Calculated properties

According to r²SCAN, InTi$_4$N$_5$ [P2/m] has a formation energy of -1.53 eV/atom.
At the r2SCAN+U level, AlVO(BO3) [Pnma] shows a volume of 9.2 Å³/atom.
According to r²SCAN, Sm$_2$MoMn$_3$Ge$_4$ [P-4m2] has a formation energy of -0.56 eV/atom.
According to r²SCAN, Rb2HfIrO6 [Fm-3m] has a bulk modulus of 175 GPa.
According to r²SCAN, Al$_2$SiO$_5$ [Pbam] has a shear modulus of 123 GPa and a Young's modulus of 307 GPa. In the lab, Al2SiO5 (sillimanite, Pnma) shows a shear modulus of 95.1 GPa (single crystal, Voigt average of single-crystal stiffnesses, Brillouin scattering) and a Young's modulus of 235.9 GPa.
According to GGA-PBEsol, ZrTa$_2$N$_2$ [P6$_3$/mmc] has a volume of 12.6 Å³/atom.
At the r²SCAN level, the (111) facet of ZrTi$_3$CrMn$_3$Fe$_4$ [Cm] shows a surface energy of 2.44 J/m2.
According to r²SCAN, YCu$_3$O$_3$ [R-3c] has a volume of 13.7 Å³/atom.
At the r²SCAN level, the (0001) facet of Ti$_4$CdB$_6$ [P-6m2] shows a surface energy of 1.62 J/m2.
At the r²SCAN level, C14 HfFe$_2$ shows a bulk modulus of 150 GPa.
At the the RPA on the volume (on PBEsol's orbitals) level, Na$_2$BeO$_2$ [C2/m] shows a volume by the RPA of 13.44 Å³ per atom. Experiment gives Na2BeO2 (P21) a volume of 11.89 Å³/atom (diffraction).
According to r²SCAN, Ba$_2$CuTiN$_3$ [Pmma] has a formation energy of -1.02 eV/atom.
According to r²SCAN, the (100) facet of hollandite KRu$_4$O$_8$ has a surface energy of 0.99 J/m2.
According to r²SCAN, ordered Sn$_{0.5}$Ge$_{0.25}$Si$_{0.25}$ [P2/m] has a magnetic moment of 0.00 μB/atom.
At the r2SCAN+rVV10 level, RhTaMoO$_7$ [P-1] shows a density of 7.24 g/cm³, an energy above competing phases of 20 meV/atom and a cohesive energy of 6.17 eV/atom.
According to r²SCAN, Mg$_2$SiB$_{48}$C$_2$ [C222] has a magnetic moment of 0.00 μB/atom.